crystal & symmetry & theory & volume [Å^3/atom] & measured \\
\hline
K2HgSnTe4 & I-42m & PBE & 36.2 & - \\
monoclinic TaV$_4$N$_5$ & C2 & r2SCAN & 9.0 & - \\
GdNb3Te6 & Cm & r2SCAN & 29.0 & - \\
cubic Ni$_3$BSb & Pm-3m & r2SCAN & 12.0 & - \\
rhombohedral chromium(III) sulfide & R3 & r2SCAN & 16.8 & - \\
orthorhombic CrReO$_4$ & Cmmm & r2SCAN+U & 10.5 & CrReO4 (C2/m): volume 10.23 Å³/atom (diffraction) \\
orthorhombic nickel selenate & Cmcm & r2SCAN+U & 11.7 & volume 11.58 Å³/atom (diffraction) \\
orthorhombic CsCd$_2$AlTe$_4$ & C222$_1$ & r2SCAN & 36.5 & - \\
SrCr3O4 & Pm-3n & r2SCAN & 11.9 & - \\
SrRhF7 & P21 & r2SCAN & 15.3 & - \\
Na3LaBr6 & C2 & r2SCAN+rVV10 & 31.5 & - \\
Ag2SrSiTe4 & I-42m, no. 121 & HSE06 & 31.2 & - \\
rhombohedral bismuth nickelate & R3c & r2SCAN+U & 12.2 & - \\
RbSmO2 & R-3m & r2SCAN+rVV10 & 18.0 & volume 18.23 Å³/atom (diffraction) \\
rhombohedral ZrTeI & R-3m & r2SCAN+rVV10 & 31.2 & - \\
orthorhombic Po$_2$S$_3$ & Pnma & r2SCAN+rVV10 & 28.6 & - \\